Calculated properties

tetragonal ordered Hf0.5Zr0.5O2 (space group P-4m2) by GW (G0W0 from PBE) → calculated bandgap energy 5.86 eV
rhombohedral Sc3YO6 (space group R3) by AM05 → calculated bandgap energy 4.25 eV
trigonal LuF3 (space group P-3m1), uniaxially strained by -3.6% along [0001] by AM05 → calculated bandgap energy 6.79 eV
trigonal ordered MoS1.75Se0.25 (space group P3m1), pressure: 3 GPa by GLLB-SC → calculated bandgap energy 0.72 eV
WTe2, sheet, in-plane uniaxial ε = +0.8%, ⊥ shortest lattice translation by r²SCAN → calculated bandgap energy 1.30 eV
trigonal B2AlP2As (space group P3m1), uniaxially strained by +1.2% along [0001] by GW (G0W0 from PBE) → calculated bandgap energy 1.20 eV
monoclinic Sn3TiS4Se4 (space group Cm), uniaxially strained by -3% along [100] by HSE06 → calculated bandgap energy 0.59 eV
orthorhombic Hg2MgS3 (space group Pmn21) by HSE06@PBE → calculated bandgap energy 1.19 eV
cubic ordered AlAs0.25P0.75 (space group P-43m), biaxially strained by +1.5% in the (111) plane by GW (G0W0 from PBE) → calculated bandgap energy 1.82 eV
α-Si3N4 by PBE → calculated bandgap energy 4.68 eV [lab value: optical gap = 5.6 eV (powder, diffuse reflectance edge)]
ReO3-type ScF3 by PBEsol → calculated bandgap energy 6.10 eV
rhombohedral Al2GaIn4P7 (space group R3m), uniaxially strained by -1.5% along [11-20] by PBE → calculated bandgap energy 0.69 eV
CdSnO3 (space group C2/m), -2.4% uniaxial strain along [010] by PBE → calculated bandgap energy 0.66 eV [lab value: unstrained CdSnO3 (perovskite): band gap = 3.0 eV]
Zn2InAl3O8 (space group Cm), +2% uniaxial strain along [100], other dimensions held by HSE06@PBE → calculated bandgap energy 3.79 eV
cubic BiYCaBaO6 (space group F-43m), keeping the BaCaYNbO6 lattice by PBE0@PBE → calculated bandgap energy 5.01 eV
trigonal ordered In0.25Al0.75N (space group P3m1), pressure: 8 GPa by PBE+D4 → calculated bandgap energy 1.53 eV
orthorhombic AlGaNP (space group Pmm2), biaxially strained by +2% in the (001) plane by AM05 → calculated bandgap energy 0.00 eV
Sn2ZrS6, sheet, on the lattice of Sn2GeS6 by HSE06 → calculated bandgap energy 1.80 eV
tetragonal SnHfSr2O6 (space group P4/m), pressure: 12 GPa by HSE06@PBE → calculated bandgap energy 6.01 eV
NbTaPdS6, sheet, uniaxial strain of +6% parallel to the shortest primitive vector by PBEsol → calculated bandgap energy 0.00 eV
tetragonal Ni6SbTe2 (space group I4mm), +2% equibiaxial strain in (110), other strain components zero by LDA → calculated bandgap energy 0.00 eV
rhombohedral AlNaO2 (space group R3m), pressure: 4.5 GPa by PBE+D3(BJ) → calculated bandgap energy 3.82 eV
TiTaNb2N4 (space group R-3m) by AM05 → calculated bandgap energy 0.00 eV
monoclinic ordered Ga0.8Al0.2As (space group Cm), uniaxially strained by -2% along [010] by PW91 → calculated bandgap energy 0.43 eV [lab value: Ga0.8Al0.2As (alloy, F-43m): band gap = 1.7 eV (film, host layers of quantum well solar cell)]
ReNb2S6, sheet by rSCAN → calculated bandgap energy 0.00 eV
rhombohedral In2SbBi (space group R3m) by PBEsol+D3 → calculated bandgap energy 0.00 eV
HfS2, sheet, on the lattice of TiS2 by LDA → calculated bandgap energy 0.20 eV
tetragonal Mg2RbAsS (space group I-4m2), keeping the RbCd2AsS lattice by PBE+D3(BJ)+U → calculated bandgap energy 0.87 eV
BaLaScO4 (space group I4mm) by GW (G0W0 from PBE) → calculated bandgap energy 4.70 eV
monoclinic ordered GeS0.25Se0.75 (space group Pm) by LDA → calculated bandgap energy 0.70 eV [lab value: GeS0.25Se0.75 (alloy, Pnma): band gap = 1.27 eV (nanostructure, diffuse reflectance)]
Ca2GaTaN4 (space group P4mm), on the lattice of Sr2GaTaN4 by HSE06@PBE → calculated bandgap energy 2.07 eV
GeSiO4 (space group Cmmm), +2% biaxial strain in the (001) plane by GW (G0W0 from PBEsol) → calculated bandgap energy 5.27 eV